GGA-PBEsol gives orthorhombic Sn$_{3}$SiC (space group No. 46) a volume per atom of 20.5 A^3/atom.

HSE predicts that tetragonal Ti$_{5}$Ir (space group No. 123) has a volume per atom of 16.3 A^3/atom.

DSH predicts that cubic CsMgF$_{3}$ (space group No. 221) (I4/mcm before relaxation) has a calculated E$_{gap}$ of 12.15 eV.

MS-B86bl gives orthorhombic GeS (space group No. 74) (at p = 1.5 GPa) a calculated direct band gap of 0.690 eV. When GeS (Pnma) at ambient pressure is measured, the smallest direct gap is 1.6 eV (single crystal, room-temperature absorption).